When HfS3TeZr [P3m1, #156] (+1.5% biaxial strain in the (0001) plane, other dimensions held) is calculated with OFR2, the density of states within about 0.2 eV of the Fermi level is 0.193 states/eV per atom.

When GaMnRh2 [Fm-3m, #225] is calculated with LDA+SOC, the density of states within about 0.2 eV of the Fermi level is 0.616 states/eV per atom, the largest spin moment on one atom is 3.283 μB and the largest orbital moment on one atom, in size is 0.037 μB.

When BaYPd2Ga2 [P-3m1] is calculated with WC, the density of states within about 0.2 eV of the Fermi level is 0.740 states/eV per atom.

When HfPdZr2 [P4/mmm, #123] is calculated with hybrid DFT (HSE06), the density of states within about 0.2 eV of the Fermi level is 0.762 states/eV per atom, the shear modulus (Hill average) is 46.54 GPa, the Young's modulus (Hill average) is 123.7 GPa, the elastic constant C11 is 200.5 GPa, the elastic constant C12 is 66.35 GPa and the elastic constant C13 is 107.6 GPa.

We ran optB86b-vdW on CNSi2Zr4 [P-3m1, #164] and found that its density of states within about 0.2 eV of the Fermi level is 0.374 states/eV per atom.

We ran DFT (r2SCAN) on WSi [P4/nmm] (-1% uniaxial strain along [100]) and found that its density of states within about 0.2 eV of the Fermi level is 0.222 states/eV per atom, its mean Fermi velocity is 5.096 10⁵ m/s, its energy relative to the unstrained cell is 1.275 meV/atom and its uniaxial stress, positive in tension is -3.061 GPa.

We ran hybrid DFT (HSE06) on AlBTaTi2 [P4/mmm, #123] and found that its density of states within about 0.2 eV of the Fermi level is 0.426 states/eV per atom, its shear modulus (Hill average) is 110.2 GPa, its Young's modulus (Hill average) is 270.0 GPa, its elastic constant C11 is 351.2 GPa, its elastic constant C12 is 49.98 GPa and its elastic constant C13 is 67.66 GPa.

When ScNi2Al [P4/mmm] is calculated with DFT (r2SCAN), the density of states within about 0.2 eV of the Fermi level is 0.610 states/eV per atom, the mean Fermi velocity is 4.680 10⁵ m/s, the Drude plasma energy (mean over directions) is 5.757 eV, the Drude plasma energy (in the basal plane) is 5.516 eV, the Drude plasma energy (along c) is 6.212 eV and the resistivity times mean free path, ρλ (mean over directions) is 8.316 10⁻¹⁶ Ω m².

We ran DFT (LDA) on AuAgCu2 [I4/mmm] and found that its density of states within about 0.2 eV of the Fermi level is 0.294 states/eV per atom and its mean Fermi velocity is 10.99 10⁵ m/s.

When BaGa2GeIn [Imm2, #44] is calculated with r2SCAN+D3(BJ), the density of states within about 0.2 eV of the Fermi level is 0.260 states/eV per atom.

When S3Se3Ti2Zr [P3m1, #156] is calculated with rVV10, the density of states within about 0.2 eV of the Fermi level is 0.208 states/eV per atom.

We ran r2SCAN+SOC on La2Rh [Fm-3m, #225] and found that its density of states within about 0.2 eV of the Fermi level is 0.896 states/eV per atom.

We ran HSE12s on SiSrZn [P63/mmc, #194] and found that its density of states within about 0.2 eV of the Fermi level is 0.118 states/eV per atom.

When SrPd2In [P63/mmc] (-1% uniaxial strain along [11-20]) is calculated with DFT-PBEsol, the density of states within about 0.2 eV of the Fermi level is 0.471 states/eV per atom, the energy relative to the unstrained cell is 0.462 meV/atom and the uniaxial stress, positive in tension is -0.750 GPa.

When NiRh2 [I4/mmm, #139] (on the lattice of IrRh2) is calculated with hybrid DFT (HSE06), the density of states within about 0.2 eV of the Fermi level is 0.518 states/eV per atom, the spin polarisation near the Fermi level is -47.27 % and the largest spin moment on one atom is 1.242 μB.

When L10 CoPt is calculated with HSE12s, the density of states within about 0.2 eV of the Fermi level is 0.307 states/eV per atom, the spin polarisation near the Fermi level is -29.75 % and the largest spin moment on one atom is 2.518 μB. In experiments on it, the ordered moment is 1.7 μB (for Co, on a powder).

We ran HSE12 on Pd2CuSn4 [R-3m] and found that its density of states within about 0.2 eV of the Fermi level is 0.274 states/eV per atom.

We ran hybrid DFT (HSE06) on Mo2W7 [P-3m1, #164] (on the lattice of Ti2W7) and found that its density of states within about 0.2 eV of the Fermi level is 0.300 states/eV per atom.

When Cu2NbNi [P4mm, #99] (on the lattice of MoNiCu2) is calculated with hybrid DFT (HSE06), the density of states within about 0.2 eV of the Fermi level is 0.445 states/eV per atom and the mean Fermi velocity is 5.264 10⁵ m/s.

When YCo2BGe [I4mm] is calculated with DFT (r2SCAN), the density of states within about 0.2 eV of the Fermi level is 0.452 states/eV per atom, the Drude plasma energy (mean over directions) is 4.403 eV, the Drude plasma energy (in the basal plane) is 3.580 eV, the Drude plasma energy (along c) is 5.702 eV, the resistivity times mean free path, ρλ (mean over directions) is 12.38 10⁻¹⁶ Ω m² and the resistivity times mean free path, ρλ (in the basal plane) is 19.01 10⁻¹⁶ Ω m².

When RbCo2P2 [I4/mmm] is calculated with DFT-PBEsol, the density of states within about 0.2 eV of the Fermi level is 0.453 states/eV per atom.

We ran HISS on ScNbMoGa [P4mm] (+1% biaxial strain in the (110) plane, other dimensions held) and found that its density of states within about 0.2 eV of the Fermi level is 0.439 states/eV per atom, its mean Fermi velocity is 4.427 10⁵ m/s, its energy relative to the unstrained cell is 2.835 meV/atom and its mean in-plane stress, positive in tension is 2.639 GPa.

We ran HISS on HfTi2NbN4 [P3m1] and found that its density of states within about 0.2 eV of the Fermi level is 0.327 states/eV per atom.

When Ag2InTa [P2/m, #10] is calculated with DFT (r2SCAN), the density of states within about 0.2 eV of the Fermi level is 0.507 states/eV per atom, the mean Fermi velocity is 4.013 10⁵ m/s, the Drude plasma energy (mean over directions) is 4.308 eV and the resistivity times mean free path, ρλ (mean over directions) is 14.97 10⁻¹⁶ Ω m².